First-principles data

With DFT (PBEsol), we obtain for Co on the Cu site in sulvanite-type TaCu3S4 in P-43m (1 in 12) an a of 5.429 Å, a ⟨d⟩ from the doped site to its 4 NNs of 2.256 Å and an atomic volume change ΔΩ/Ω_0 of -0.629 %.

Calculations on a (100)-oriented film of Al3Ga2As5 (about 8 Å thick ({110} on the underlying cubic axes)) with DFT (PBE) yield an a of 5.731 Å, a lattice constant b of 20.30 Å, an avg. NN distance r_NN of 2.462 Å and a thickness between the outermost atoms of 6.625 Å.

Calculations on Al3As2Sb in P3m1 with DFT (PBE) yield an a of 4.171 Å, a c lattice constant of 10.23 Å, a density ρ of 3.797 g/cc, an avg. NN distance r_NN of 2.515 Å and a minimum interatomic distance of 2.483 Å.

Measurements on GaAuLi2 (F-43m) find a = 6.188 Å. Calculations on GaAuLi2 in F-43m with DFT (r2SCAN) yield an a of 6.172 Å, a density ρ of 7.927 g/cc, an avg. NN distance r_NN of 2.672 Å and a minimum interatomic distance of 2.672 Å.

With DFT (PBEsol), we obtain for Ge on the Ga site in Bi2AlGa in P-4m2 (1 in 8) an a of 4.498 Å, a c lattice constant of 6.353 Å, a ⟨d⟩ from the doped site to its 4 NNs of 2.780 Å and an atomic volume change ΔΩ/Ω_0 of 0.479 %.

With DFT (r2SCAN), we obtain for N on the O site (1-fold site) in SnZn4SiO8 in F-43m (1 in 32) an a of 8.413 Å, an average distance from the dopant atom to the nearest neighboring atom of 1.780 Å and an atomic volume change ΔΩ/Ω_0 of 0.060 %.

Calculations on P substituting for S in W2SSe3 in P-3m1 (16.7% P) with PBE+D3(BJ) yield an a of 3.252 Å, a c lattice constant of 24.98 Å, a ⟨d⟩ from the doped site to its 3 NNs of 2.427 Å and an atomic volume change ΔΩ/Ω_0 of -0.565 %.

Calculations on Al2NiCo in P21 with DFT (PBEsol) yield an a of 4.563 Å, a lattice constant b of 4.558 Å, a c lattice constant of 4.569 Å, a density ρ of 5.996 g/cc, an avg. NN distance r_NN of 2.380 Å and a conventional-cell β of 90.21 degrees.

In the lab, Ta0.5Hf0.5C (alloy, rock salt, Fm-3m) shows a density of 13.6 g/cm³ (X-ray diffraction). Calculations on HfTaC2 in R-3m with DFT (PBE) yield an a of 3.217 Å, a c lattice constant of 15.83 Å, a density ρ of 13.47 g/cc, an avg. NN distance r_NN of 2.264 Å and a minimum interatomic distance of 2.249 Å.

With DFT (PBEsol), we obtain for Ca on the K site in KCsH2F4 in I422 (1 in 4) an a of 5.885 Å, a c lattice constant of 7.583 Å, a ⟨d⟩ from the doped site to its 8 NNs of 2.401 Å and an atomic volume change ΔΩ/Ω_0 of 1.938 %.

As measured, PbTe (Fm-3m) has a = 6.462 Å (cubic, 299 K) and a density of 8.24 g/cm³ (rock-salt). With DFT (PBE), we obtain for rock-salt PbTe in Fm-3m an a of 6.568 Å, a density ρ of 7.848 g/cc, an avg. NN distance r_NN of 3.284 Å and a mean bond length at the Te site for 6-fold coordination of 3.284 Å.

Calculations on C on the N site (site 2 of 4) in AlSc2N3 in P2/m (8.33% C) with DFT (PBE) yield an a of 5.408 Å, a lattice constant b of 3.119 Å, a c lattice constant of 7.633 Å, a ⟨d⟩ from the doped site to its 6 NNs of 2.200 Å and an atomic volume change ΔΩ/Ω_0 of 0.961 %.

Calculations on Ta2VC3 in I4/mmm with DFT (PBEsol) yield an a of 3.084 Å, a c lattice constant of 13.11 Å, a density ρ of 11.96 g/cc, an avg. NN distance r_NN of 2.132 Å and a minimum interatomic distance of 2.108 Å.

With DFT (r2SCAN), we obtain for N substituting for O (next to 1 Ge and 2 Sn) in SnGeO4 in P2/c (1 in 16) an a of 4.556 Å, a lattice constant b of 5.554 Å, a c lattice constant of 5.005 Å, a ⟨d⟩ from the doped site to its 3 NNs of 2.041 Å and an atomic volume change ΔΩ/Ω_0 of 1.052 %.

Calculations on a substitutional O atom (site 1 of 2) in hexagonal graphite (C) (under +3% of biaxial strain in the (0001) plane, 1 in 48) with rVV10 yield an a of 2.544 Å and a c lattice constant of 6.730 Å.

Experimentally, SiO2 (C2221) has a = 5.034, b = 8.755, c = 8.212 Å (diffraction, on the paper's own axes) and a density of 2.26 g/cm³ (α-tridymite). With DFT (PBE), we obtain for orthorhombic tridymite (SiO2) in C2221 an a of 5.034 Å, a lattice constant b of 8.908 Å, a c lattice constant of 8.410 Å, a density ρ of 2.117 g/cc, an avg. NN distance r_NN of 1.631 Å and a minimum interatomic distance of 1.625 Å.